Computed values

When SrSmAlO4 [Cmcm, orthorhombic] is calculated with r2SCAN meta-GGA, the volume is 12 Å³ per atom.

We ran r2SCAN meta-GGA on ZrTi2Ge [P42/n, tetragonal] (no spin) and found that its volume is 18 Å³ per atom.

We ran r2SCAN meta-GGA on Ga16MoSi15O48 [P312, trigonal] and found that its volume is 12 Å³ per atom.

We ran r2SCAN+rVV10 on Rh3Pd2 [R-3m, rhombohedral] and found that its volume is 14 Å³ per atom.

When FeGa2Al6 [P4/nbm] is calculated with r2SCAN meta-GGA, the volume is 17 Å³ per atom.

We ran r2SCAN meta-GGA on PbCu2HgSeS3 [Cm, monoclinic] and found that its volume is 23 Å³ per atom.

We ran HSE06 hybrid DFT on stannite Cu2HgSnSe4 [I-42m, tetragonal] and found that its volume is 25 Å³ per atom. When it is measured, the volume is 24.25 Å³/atom (diffraction).

We ran r2SCAN+rVV10 on Na2SeO4 [Fddd, orthorhombic] and found that its volume is 13 Å³ per atom. Experiment gives Na2SeO4 (Fddd) a volume of 13.94 Å³/atom (diffraction).

When Rb2Cu2SnTe4 [Fmm2] is calculated with r2SCAN+rVV10, the volume is 31 Å³ per atom.

We ran r2SCAN meta-GGA on FeTe2 [Pa-3, cubic] and found that its volume is 25 Å³ per atom. Experiment gives FeTe2 (Pnnm) a volume of 21.44 Å³/atom (diffraction).

When Cu24CoSn4W3S32 [I-42m] is calculated with r2SCAN meta-GGA, the volume is 19 Å³ per atom.

We ran r2SCAN meta-GGA on BaPt3Ag2 [P6/mmm] and found that its volume is 20 Å³ per atom.

When CuCdAlTe3 [C2221, orthorhombic] is calculated with HSE06 hybrid DFT, the volume is 30 Å³ per atom.

We ran r2SCAN meta-GGA on Ta7V6 [R-3m, rhombohedral] and found that its volume is 16 Å³ per atom.

We ran HSE06 hybrid DFT on Cs2CaTe2 [Ibam, orthorhombic] and found that its volume is 51 Å³ per atom.

When MgCd4O5 [I4/m, tetragonal] is calculated with r2SCAN meta-GGA, the volume is 12 Å³ per atom.